Calculated properties

crystal & symmetry & case & theory & volume per atom [Å3/atom] & lab value \\
\hline
Li2PtH4 & I4/mmm & - & PBEsol & 9 & - \\
GaAlN2 & P3m1, #156 & +1.5% biaxial strain in the (0001) plane & PBE & 11 & - \\
SnGe & P63mc, #186 & - & r2SCAN & 29 & - \\
CdCu5O6 & Cm & - & LDA & 11 & - \\
CuAu-ordered GaInP2 & P-4m2 & - & PBEsol+D3(BJ) & 22 & - \\
La2ScTiO6 & I4/m, #87 & - & MACE-MPA-0 (machine-learned potential) & 13 & - \\
Pb3ZrTi2O9 & Pmm2, #25 & -1% biaxial strain in the (001) plane & PET-MAD-S 1.6 (machine-learned potential) & 14 & - \\
WC-type ZrTe & - & - & PBE & 24 & volume 23.63 Å³/atom (diffraction) \\